1. ThCr2Si2C in P4/mmm: r2SCAN atomic volume 14.5 Å^3/atom
2. As$_4$GeSn$_2$ in No. 112: r2SCAN+rVV10 atomic volume 26.0 Å^3/atom
3. PdTiO4 in I-4m2: r2SCANh atomic volume 11.6 Å^3/atom
4. BeLi$_2$N$_8$Tc$_4$ in No. 166: r2SCANh atomic volume 9.2 Å^3/atom
5. Ca$_5$Cu$_6$O$_{12}$ in No. 13: r2SCAN+U atomic volume 12.2 Å^3/atom; vs expt.: volume = 12.23 Å³/atom (diffraction)
6. Mn$_2$O$_5$Y$_2$ in No. 12: r2SCAN+U atomic volume 14.5 Å^3/atom
7. Pd$_2$Se$_4$Ta in No. 227: r2SCAN+rVV10 atomic volume 21.6 Å^3/atom
8. N$_2$O$_7$V in No. 14, treated as non-magnetic: r2SCAN+U+rVV10 atomic volume 12.9 Å^3/atom
9. C$_3$Ca$_2$OSr in No. 62: r2SCAN atomic volume 15.6 Å^3/atom
10. O$_4$Ru$_2$Sr in No. 11: r2SCAN atomic volume 13.0 Å^3/atom
11. Cu$_5$FeO$_{13}$Rh$_6$ in No. 156: r2SCAN+U atomic volume 11.7 Å^3/atom
12. bixbyite-type S$_3$Tm$_2$: r2SCAN atomic volume 24.3 Å^3/atom; vs expt.: volume = 24.35 Å³/atom (diffraction)